Computed values

Na₄Bi₃ (I4/mmm) by vdW-DF3-opt2 => volume per atom 29.3 Å3/atom
AlTiBO₅ (P2₁/c) by r²SCAN+U => volume per atom 9.1 Å3/atom
ThHfSnO₆ (Pna2₁) by r²SCAN => volume per atom 13.2 Å3/atom
Os₅PtB₄ (P6̄m2) by r²SCAN => volume per atom 11.2 Å3/atom
Y₇ZrW₄N₁₆ (R3̄m) by r²SCAN => volume per atom 14.0 Å3/atom
K₆MgBr₂Cl₆ (Fm3̄m) by r²SCAN => volume per atom 33.3 Å3/atom
LuHfPbC (P63mc) by GGA-PBEsol => volume per atom 18.8 Å3/atom
Li₄LuMgP₃ (R3m) by r²SCAN+rVV10 => volume per atom 16.1 Å3/atom
SrMg₃GeN₄ (P4₂/m) by r²SCAN => volume per atom 13.0 Å3/atom
Hf₂BeB₃ (P6/mmm) by r²SCAN => volume per atom 10.5 Å3/atom
TlSrHfTaO₆ (P4/nmm) by r²SCAN => volume per atom 13.5 Å3/atom
Mg₂Nb₂O₇ (C2/m) by HSE => volume per atom 12.4 Å3/atom
FeRu3Si4 (R-3m) by r²SCAN => volume per atom 11.9 Å3/atom
K₂LiTaSe₂S₂ (Fmm2) by r²SCAN+rVV10 => volume per atom 25.8 Å3/atom
MgV₂F₆ (C2/m) by r²SCAN => volume per atom 12.2 Å3/atom
Ca₂AgNi₂V₂O₈(AsO₄) (I4₁/acd) by r²SCAN+U => volume per atom 11.9 Å3/atom
Ca₂PbS₃ (P3̄m1) by r²SCAN+rVV10 => volume per atom 24.1 Å3/atom
Na₂Mg₂Al(PO₄)₃ (C2) by r²SCAN => volume per atom 14.3 Å3/atom
ZrWO₄ (I4₁/amd) by r²SCAN+U => volume per atom 10.6 Å3/atom
(H3O)Mn7FeO16 (P1) by r²SCAN+U => volume per atom 9.8 Å3/atom
PbGe₄Te₅ (R3m) by r²SCAN+rVV10 => volume per atom 28.5 Å3/atom
V2MoC3 (P-6m2) by r²SCAN => volume per atom 9.5 Å3/atom
SbOF (P2₁2₁2₁) by r²SCAN+D4 => volume per atom 16.7 Å3/atom; vs lab value: SbOF (Pnma): volume = 16.62 Å³/atom (diffraction)
6H-GaP (P6₃mc) by r²SCANh => volume per atom 20.2 Å3/atom; vs lab value: GaP (F-43m): volume = 20.24 Å³/atom (diffraction)